Computed values

DFT (PBEsol) run on 2H-silicon carbide [#186] finished: unit-cell parameter a = 3.075 Å, unit-cell parameter c = 5.047 Å, density = 3.221 g/cm^3, mean NN distance = 1.883 Å, shortest Si nearest-neighbour distance = 1.883 Å, maximum first-shell Si–neighbour separation r_max = 1.897 Å [observed: a = 3.081, c = 5.039 Å (α, wurtzite), density = 3.2 g/cm³ (2H wurtzite, single crystal, X-ray density, X-ray diffraction)]
DFT (PBEsol) run on half-Heusler TiPtGe finished: unit-cell parameter a = 5.918 Å, density = 10.11 g/cm^3, mean NN distance = 2.563 Å [observed: a = 5.935 Å (powder, diffraction)]
DFT (PBEsol) run on CaPb3 [Pm-3m] finished: unit-cell parameter a = 4.859 Å, density = 9.579 g/cm^3, mean NN distance = 3.436 Å [observed: a = 4.9 Å (cP4)]
DFT (PBEsol) run on YRu2Ge2 [#139] finished: unit-cell parameter a = 4.206 Å, unit-cell parameter c = 9.794 Å, density = 8.365 g/cm^3, mean NN distance = 2.575 Å [observed: a = 4.225, c = 9.837 Å (diffraction)]
DFT (PBEsol) run on fluorite-type purple plague finished: unit-cell parameter a = 6.002 Å, density = 7.709 g/cm^3, mean NN distance = 2.599 Å, average distance between Al and its 4 nearest neighbours = 2.599 Å [observed: a = 5.997 Å (cF12), density = 7.71 g/cm³ (fcc, X-ray density from lattice constant)]
DFT (PBEsol) run on clausthalite (lead selenide) finished: unit-cell parameter a = 6.094 Å, density = 8.398 g/cm^3, mean NN distance = 3.047 Å, shortest Pb nearest-neighbour distance = 3.047 Å, maximum first-shell Pb–neighbour separation r_max = 3.047 Å [observed: a = 6.117 Å (NaCl type, 300 K), density = 8.1 g/cm³ (clausthalite, cubic, single crystal)]
DFT (PBEsol) run on alpha-aluminum, +0.8% biaxial strain parallel to (111) finished: unit-cell parameter a = 4.027 Å, density = 2.744 g/cm^3, mean NN distance = 2.834 Å, shortest Al nearest-neighbour distance = 2.834 Å, maximum first-shell Al–neighbour separation r_max = 2.861 Å, strain component in the direction normal to (111) = -0.650 % [observed: unstrained Al (fcc, Fm-3m): a = 4.05 Å (298 K, X-ray diffraction), density = 2.698 g/cm³ (298 K)]
DFT (PBEsol) run on ZrMoN2 [#187] finished: unit-cell parameter a = 2.977 Å, unit-cell parameter c = 5.574 Å, density = 8.351 g/cm^3, mean NN distance = 2.177 Å
DFT (PBEsol) run on ScInN2 [R-3m] finished: unit-cell parameter a = 3.250 Å, unit-cell parameter c = 15.56 Å, density = 6.575 g/cm^3, mean NN distance = 2.261 Å, shortest N nearest-neighbour distance = 2.241 Å, maximum first-shell N–neighbour separation r_max = 2.321 Å
r2SCAN meta-GGA run on rocksalt cesium fluoride finished: unit-cell parameter a = 6.014 Å, density = 4.638 g/cm^3, mean NN distance = 3.007 Å, shortest F nearest-neighbour distance = 3.007 Å, maximum first-shell F–neighbour separation r_max = 3.007 Å [observed: a = 6.01 Å (rock-salt, 298 K), density = 4.5 g/cm³ (B1)]
DFT (PBEsol) run on YNi2B2C (yttrium nickel borocarbide) [#139] finished: unit-cell parameter a = 3.506 Å, unit-cell parameter c = 10.31 Å, density = 6.290 g/cm^3, mean NN distance = 1.847 Å [observed: a = 3.533 Å (diffraction)]
DFT (PBEsol) run on RuO2 [P42/mnm], -0.5% uniaxial strain along [110] finished: unit-cell parameter a = 4.454 Å, unit-cell parameter c = 3.098 Å, density = 7.190 g/cm^3, mean NN distance = 1.930 Å, shortest O nearest-neighbour distance = 1.926 Å, maximum first-shell O–neighbour separation r_max = 1.974 Å [observed: unstrained RuO2 (rutile, P42/mnm): a = 4.497, c = 3.105 Å; unstrained RuO2 (tetragonal, P42/mnm): density = 6.97 g/cm³ (relative density)]
r2SCAN meta-GGA run on InI [Cmcm] finished: unit-cell parameter a = 4.878 Å, cell length b = 12.88 Å, unit-cell parameter c = 4.815 Å, density = 5.308 g/cm^3, mean NN distance = 3.223 Å [observed: a = 4.763, b = 12.781, c = 4.909 Å (diffraction, on the paper's own axes), density = 5310 kg/m³, or 5.31 g/cm³]
DFT (PBEsol) run on cubic diamond (carbon), at a pressure of 12 GPa finished: unit-cell parameter a = 3.527 Å, density = 3.638 g/cm^3, mean NN distance = 1.527 Å, shortest C nearest-neighbour distance = 1.527 Å, maximum first-shell C–neighbour separation r_max = 1.527 Å, change in cell volume = -2.509 % [observed: C (diamond, Fd-3m) at ambient pressure: a = 3.567 Å (300 K), density = 3.52 g/cm³ (300 K)]
DFT (PBEsol) run on 1T-palladium ditelluride, -1.2% biaxial strain parallel to (0001) finished: unit-cell parameter a = 3.991 Å, unit-cell parameter c = 5.148 Å, density = 8.455 g/cm^3, mean NN distance = 2.688 Å, shortest Te nearest-neighbour distance = 2.688 Å, maximum first-shell Te–neighbour separation r_max = 2.688 Å [observed: unstrained PdTe2 (CdI2 type, P-3m1): density = 8.29 g/cm³ (polycrystal); unstrained PdTe2 (hexagonal, P-3m1): a = 4.04, c = 5.11 Å]
DFT (PBEsol) run on fluorite-type AuGa2 finished: unit-cell parameter a = 6.083 Å, density = 9.929 g/cm^3, mean NN distance = 2.634 Å [observed: a = 6.075 Å (fluorite type)]
DFT (PBEsol) run on A15 Mo3Al [#223], at a pressure of 3 GPa finished: unit-cell parameter a = 4.900 Å, density = 8.885 g/cm^3, mean NN distance = 2.523 Å, shortest Mo nearest-neighbour distance = 2.450 Å, maximum first-shell Mo–neighbour separation r_max = 3.001 Å, change in cell volume = -1.213 % [observed: Mo3Al (A15, Pm-3n) at ambient pressure: a = 4.95 Å; Mo3Al (Pm-3n) at ambient pressure: density = 8.2 g/cm³]
DFT (PBEsol) run on rhombohedral aluminum carbide, at a pressure of 5 GPa finished: unit-cell parameter a = 3.308 Å, unit-cell parameter c = 24.74 Å, density = 3.059 g/cm^3, mean NN distance = 1.948 Å, shortest Al nearest-neighbour distance = 1.903 Å, maximum first-shell Al–neighbour separation r_max = 2.148 Å [observed: Al4C3 (D7_1, R-3m) at ambient pressure: a = 3.32, c = 24.95 Å; Al4C3 (hexagonal, R-3m) at ambient pressure: density = 2.95 g/cm³ (298 K)]
r2SCAN meta-GGA run on CsO (cesium peroxide) [#71] finished: unit-cell parameter a = 4.331 Å, cell length b = 6.459 Å, unit-cell parameter c = 7.558 Å, density = 4.677 g/cm^3, mean NN distance = 2.232 Å, shortest O nearest-neighbour distance = 1.511 Å [observed: a = 4.322, b = 6.43, c = 7.517 Å (diffraction, on the paper's own axes), density = 4.74 g/cm³ (powder, X-ray density)]
DFT (PBEsol) run on MgZn3O4 [P-43m] finished: unit-cell parameter a = 4.553 Å, density = 5.003 g/cm^3, mean NN distance = 1.968 Å
DFT (PBEsol) run on CdZnS2 [#156] finished: unit-cell parameter a = 3.929 Å, unit-cell parameter c = 6.522 Å, density = 4.607 g/cm^3, mean NN distance = 2.369 Å
DFT (PBEsol) run on Ca2N (dicalcium nitride) [#166], -0.75% biaxial strain parallel to (0001) finished: unit-cell parameter a = 3.531 Å, unit-cell parameter c = 19.06 Å, density = 2.279 g/cm^3, mean NN distance = 2.391 Å, shortest Ca nearest-neighbour distance = 2.391 Å, maximum first-shell Ca–neighbour separation r_max = 2.391 Å [observed: unstrained Ca2N (R-3m): a = 3.62 Å]
r2SCAN meta-GGA run on BaCu2S2 [#139] finished: unit-cell parameter a = 3.888 Å, unit-cell parameter c = 12.63 Å, density = 5.712 g/cm^3, mean NN distance = 2.565 Å [observed: a = 3.91 Å]
DFT (PBEsol) run on AlBP2 [#156], +0.5% biaxial strain parallel to (11-20) finished: unit-cell parameter a = 3.497 Å, unit-cell parameter c = 6.019 Å, density = 2.608 g/cm^3, mean NN distance = 2.084 Å, shortest P nearest-neighbour distance = 1.984 Å, maximum first-shell P–neighbour separation r_max = 2.386 Å
DFT (PBEsol) run on V [Im-3m] finished: unit-cell parameter a = 2.959 Å, density = 6.527 g/cm^3, mean NN distance = 2.563 Å [observed: a = 3.039 Å (bcc, 298 K), density = 6 g/cm³ (298 K)]
DFT (PBEsol) run on β-tin Si [I41/amd] finished: unit-cell parameter a = 4.781 Å, unit-cell parameter c = 2.634 Å, density = 3.098 g/cm^3, mean NN distance = 2.480 Å, average distance between Si and its 6 nearest neighbours = 2.531 Å [observed: Si (Fd-3m): density = 2329 kg/m³ (293 K)]
DFT (PBEsol) run on MgZnO2 [#156] finished: unit-cell parameter a = 3.265 Å, unit-cell parameter c = 5.124 Å, density = 4.271 g/cm^3, mean NN distance = 1.972 Å, shortest Zn nearest-neighbour distance = 1.979 Å, maximum first-shell Zn–neighbour separation r_max = 1.980 Å
DFT (PBEsol) run on InGaN2 [P-4m2] finished: unit-cell parameter a = 3.336 Å, unit-cell parameter c = 4.784 Å, density = 6.627 g/cm^3, mean NN distance = 2.014 Å
DFT (PBEsol) run on anatase TiO2 [I41/amd] finished: unit-cell parameter a = 3.773 Å, unit-cell parameter c = 9.564 Å, density = 3.896 g/cm^3, mean NN distance = 1.930 Å, shortest O nearest-neighbour distance = 1.930 Å, maximum first-shell O–neighbour separation r_max = 1.985 Å [observed: a = 3.785, c = 9.513 Å (anatase, powder, diffraction database), density = 3.894 g/cm³ (anatase, 298 K, X-ray density from lattice parameters)]
r2SCAN meta-GGA run on NiSi3P4 [#121], +2% biaxial strain parallel to (001) finished: unit-cell parameter a = 5.267 Å, unit-cell parameter c = 10.18 Å, density = 3.140 g/cm^3, mean NN distance = 2.211 Å, shortest Ni nearest-neighbour distance = 2.165 Å, maximum first-shell Ni–neighbour separation r_max = 2.165 Å [observed: unstrained NiSi3P4 (tetragonal famatinite type, I-42m): a = 5.155, c = 10.345 Å (300 K, powder XRD)]
DFT (PBEsol) run on rock-salt ZrN [Fm-3m] finished: unit-cell parameter a = 4.552 Å, density = 7.409 g/cm^3, mean NN distance = 2.276 Å, average distance between Zr and its 6 nearest neighbours = 2.276 Å [observed: a = 4.56 Å (NaCl type), density = 7.32 g/cm³ (fcc)]
DFT (PBEsol) run on fcc silver finished: unit-cell parameter a = 4.053 Å, density = 10.76 g/cm^3, mean NN distance = 2.866 Å [observed: a = 4.09 Å (fcc, 300 K, derived from recommended density), density = 10.5 g/cm³ (cubic close-packed)]